First-principles data

Experiment gives ScNbO4 (P2/c) an optical gap of 4.8 eV (from a fit with excitons, not a Tauc plot, at room temperature, by diffuse reflectance, on a powder).
Task: estimate the HSE06 result for ScNbO4 (space group I-4m2, No. 119).
Answer: computed band gap 3.47 eV

Task: estimate the HSE06 result for an Al4P3As(11-20) slab (space group R3m, No. 160) (7.8 Å thick film).
Answer: computed band gap 1.99 eV

In experiments on SnS2 (P-3m1), the band gap is 2.27 eV (monolayer).
Q: What does LDA give for a two-dimensional crystal of 2H-SnS2 (N = 4 layers)?
A: The computed band gap is 1.26 eV.

Task: estimate the HSE06 result for K4NiPdAs4 (space group C2/m, No. 12).
Answer: computed band gap 1.45 eV